Task: estimate the r²SCAN+rVV10 result for GeNi₂Zn₃ in No. 227.
Answer: V/N 12.8 A^3/atom

Q: What does r2SCAN give for LaAl2Si2 in P-3m1?
A: The V/N is 21.8 A^3/atom.

Task: estimate the r2SCAN result for red P₂Zn.
Answer: V/N 19.7 A^3/atom
Experiment gives it a volume of 19.82 Å³/atom (diffraction).

Q: What does r2SCAN give for Pb2P3O10 in Cm?
A: The V/N is 13.3 A^3/atom.

Q: What does r²SCAN+rVV10 give for CdCsN₃O₆ in No. 146?
A: The V/N is 14.3 A^3/atom.
In experiments on it, the volume is 14.77 Å³/atom (diffraction).

Q: What does r2SCAN give for F₆IrRb₂ in No. 164?
A: The V/N is 16.2 A^3/atom.
In experiments on it, the volume is 16.45 Å³/atom (296 K, diffraction).

Task: estimate the r²SCAN+rVV10 result for Fe₂Ru₄Y₃ in No. 2.
Answer: V/N 17.2 A^3/atom

Task: estimate the r2SCAN result for CaHoCd4 in P6/mmm.
Answer: V/N 25.1 A^3/atom

Task: estimate the HSE06 result for Ag3AsS4 in Pmn21.
Answer: V/N 23.1 A^3/atom
Experimentally, it has a volume of 22.33 Å³/atom (diffraction).

Task: estimate the r²SCAN+D4 result for LiO₂Sb in No. 15.
Answer: V/N 15.2 A^3/atom

Q: What does r2SCAN give for Li3Cr2VO6 in C2/m?
A: The V/N is 8.7 A^3/atom.

Q: What does PBEsol give for Ca2Cu2Zn15 in R-3m?
A: The V/N is 15.2 A^3/atom.

Q: What does r2SCAN give for BaO₅PdPr₂ in No. 127?
A: The V/N is 15.3 A^3/atom.
Measurements on BaO5PdPr2 (P4/mbm) find a volume of 15.03 Å³/atom (diffraction).

Task: estimate the r2SCAN result for PtAsP in P213.
Answer: V/N 16.8 A^3/atom

Q: What does r2SCAN give for CoMn₃Si₄ in No. 146 (spin polarization neglected)?
A: The V/N is 11.0 A^3/atom.

Task: estimate the r2SCAN result for K2SnCl6 in P21/c.
Answer: V/N 28.6 A^3/atom
Measurements on K2SnCl6 (P4/mnc) find a volume of 27.61 Å³/atom (diffraction).

Q: What does r²SCAN+rVV10 give for Tl2SeS in Fmmm?
A: The V/N is 27.1 A^3/atom.

Task: estimate the r²SCAN+rVV10 result for In₃SbTe₃ in No. 8.
Answer: V/N 36.0 A^3/atom

Task: estimate the r²SCAN+rVV10 result for Pb5Zr4TiO15 in Cm.
Answer: V/N 14.2 A^3/atom

Q: What does r²SCAN+rVV10 give for ClH₂S₂Y in No. 11?
A: The V/N is 18.3 A^3/atom.

Task: estimate the r2SCAN result for CdCu₂Se₄Si in No. 121 (spin polarization neglected).
Answer: V/N 22.4 A^3/atom

Q: What does r²SCAN+rVV10 give for AcIn₂Ir₂ in No. 139?
A: The V/N is 22.6 A^3/atom.

Q: What does optB86b-vdW give for β-GaS in No. 194?
A: The V/N is 21.9 A^3/atom.
Experiment gives GaS (P63/mmc) a volume of 21.57 Å³/atom (diffraction).

Task: estimate the r2SCAN result for MoWZr in No. 74.
Answer: V/N 18.4 A^3/atom

Q: What does r2SCAN give for O₆SbY₃ in No. 148?
A: The V/N is 15.2 A^3/atom.

Task: estimate the PBEsol result for NdMg5Ni in Cmcm.
Answer: V/N 21.5 A^3/atom
Experiment gives it a volume of 22.02 Å³/atom (293 K, diffraction).

Task: estimate the B3LYP result for HgO₂₄Pb₇Ti₈ in No. 99.
Answer: V/N 14.2 A^3/atom

Q: What does r2SCAN give for Ca2ZnGa3 in Cm?
A: The V/N is 20.8 A^3/atom.

Q: What does HSEsol give for Hg₂₇OS₂₆ in No. 216?
A: The V/N is 24.7 A^3/atom.

Task: estimate the r²SCAN+rVV10 result for Ba3Hg3Bi4 in I-43d.
Answer: V/N 33.4 A^3/atom

Q: What does HSE06+D3 give for Mg₂SSe₂Zn in No. 36?
A: The V/N is 23.0 A^3/atom.

Task: estimate the r2SCAN result for Pd5HgSe in P4/mmm.
Answer: V/N 16.6 A^3/atom